First-principles data

Ni2AuGa [P4/mmm] by SevenNet-0 (machine-learned potential) → wavenumber of the lowest-lying optical phonon at the Brillouin zone centre (negative if imaginary) 59.87 cm^-1
PtHf2Se6 [P-3m1], on the lattice of Hf2PtS6 by r2SCAN+D3(BJ) → wavenumber of the lowest-lying optical phonon at the Brillouin zone centre (negative if imaginary) 31.64 cm^-1
GaAgSc [P-6m2] by LDA → wavenumber of the lowest-lying optical phonon at the Brillouin zone centre (negative if imaginary) 95.40 cm^-1
Na2SiN2 [C2/m] by LDA → wavenumber of the lowest-lying optical phonon at the Brillouin zone centre (negative if imaginary) 108.4 cm^-1
Mo3TiS4Te4 [P3m1], +0.5% uniaxial strain along [11-20] by r2SCAN+D3(BJ) → wavenumber of the lowest-lying optical phonon at the Brillouin zone centre (negative if imaginary) 16.00 cm^-1
elemental chlorine (Cl) [P2_1/c] by HSE06+D3(BJ) (remark: doubtful: it relaxed to a cell whose proportions differ from the given one's by over 8%) → wavenumber of the lowest-lying optical phonon at the Brillouin zone centre (negative if imaginary) 55.50 cm^-1
NbTa5Ti2 [I4/mmm] by PBEsol → wavenumber of the lowest-lying optical phonon at the Brillouin zone centre (negative if imaginary) 62.86 cm^-1, basal-plane ρ_e-ph at 300 K 37.24 μΩ cm, ρ_ph(300 K) along c 32.08 μΩ cm, λ 1.619, electronic mean free path at T = 300 K 1.571 nm
IrBaGe [P4/nmm], +3% biaxial strain in the (001) plane, other dimensions held by HSE06 → wavenumber of the lowest-lying optical phonon at the Brillouin zone centre (negative if imaginary) 63.09 cm^-1
GaNb [Cmcm], -1.5% biaxial strain in the (010) plane, other dimensions held by r2SCAN → wavenumber of the lowest-lying optical phonon at the Brillouin zone centre (negative if imaginary) 98.40 cm^-1
Mo2Si [I4/mcm], +5.4% shear strain between [100] and [001] by PBEsol → wavenumber of the lowest-lying optical phonon at the Brillouin zone centre (negative if imaginary) 138.1 cm^-1
Sr4SeS5 [Cm] by PBEsol → wavenumber of the lowest-lying optical phonon at the Brillouin zone centre (negative if imaginary) 52.13 cm^-1, mean clamped-ion dielectric constant 7.266, directionally averaged long-wavelength refractive index 2.696
β-cristobalite SiO2 [I-42d], +1.2% shear strain between [110] and [001] by PBEsol → wavenumber of the lowest-lying optical phonon at the Brillouin zone centre (negative if imaginary) 128.8 cm^-1, directionally averaged lattice thermal conductivity κ_L at 300 K 8.466 W m-1 K-1, lattice thermal conductivity perpendicular to the c axis at 300 K 8.637 W m-1 K-1, c-axis component of the lattice thermal conductivity tensor at 300 K 8.124 W m-1 K-1, directionally averaged lattice thermal conductivity at 300 K without isotope scattering 8.479 W m-1 K-1 [lab value: unstrained SiO2 (P3221): thermal conductivity 10.4 W/(m K) (along c, 300 K, TPRC recommended value from measurements); unstrained SiO2 (amorphous, fused silica): thermal conductivity 1.4 W/(m K) (bulk); unstrained SiO2 (quartz, P3121): thermal conductivity 6.23 W/(m K) (single crystal, in the basal plane, 300 K)]
WNb2ZrS8 [P3m1] by rVV10 → wavenumber of the lowest-lying optical phonon at the Brillouin zone centre (negative if imaginary) 13.19 cm^-1
AgCa2O6I [R3] by MACE-MPA-0+D3(BJ) (machine-learned potential) → wavenumber of the lowest-lying optical phonon at the Brillouin zone centre (negative if imaginary) 47.99 cm^-1
ThLaN2I [P2_1/m], at 1 GPa by MACE-MPA-0 (machine-learned potential) → wavenumber of the lowest-lying optical phonon at the Brillouin zone centre (negative if imaginary) 39.11 cm^-1
BSiPN4 [R3] by PBEsol → wavenumber of the lowest-lying optical phonon at the Brillouin zone centre (negative if imaginary) 184.2 cm^-1, directionally averaged lattice thermal conductivity κ_L at 300 K 29.93 W m-1 K-1, lattice thermal conductivity perpendicular to the c axis at 300 K 30.81 W m-1 K-1, c-axis component of the lattice thermal conductivity tensor at 300 K 28.16 W m-1 K-1, directionally averaged lattice thermal conductivity at 300 K without isotope scattering 30.18 W m-1 K-1
ZnMoNb2 [P4/mmm] by r2SCAN → wavenumber of the lowest-lying optical phonon at the Brillouin zone centre (negative if imaginary) 139.0 cm^-1
Na2La4Ta2S11O [P1] by r2SCAN → wavenumber of the lowest-lying optical phonon at the Brillouin zone centre (negative if imaginary) 42.13 cm^-1, mean clamped-ion dielectric constant 6.881, directionally averaged long-wavelength refractive index 2.623
ZnCdSSe [P3m1] by PET-MAD-S 1.6 (machine-learned potential) → wavenumber of the lowest-lying optical phonon at the Brillouin zone centre (negative if imaginary) 27.09 cm^-1
CuAu-ordered copper aluminum selenide, +1.6% uniaxial strain along [110], other dimensions held by vdW-DF-cx (remark: doubtful: differences from other cells or methods may come from unequal k-meshes, smearings or other settings) → wavenumber of the lowest-lying optical phonon at the Brillouin zone centre (negative if imaginary) 54.75 cm^-1
ZnCdSnO3 [P-3m1] by SevenNet-l3i5 (machine-learned potential) → wavenumber of the lowest-lying optical phonon at the Brillouin zone centre (negative if imaginary) -92.40 cm^-1
Sr3SnO4 [Amm2] by r2SCAN → wavenumber of the lowest-lying optical phonon at the Brillouin zone centre (negative if imaginary) -238.3 cm^-1
CaCAs2 [R-3m] by PET-MAD-S 1.6 (machine-learned potential) → wavenumber of the lowest-lying optical phonon at the Brillouin zone centre (negative if imaginary) 80.66 cm^-1
Sc4SSe5 [C2/m] by PBEsol → wavenumber of the lowest-lying optical phonon at the Brillouin zone centre (negative if imaginary) 68.08 cm^-1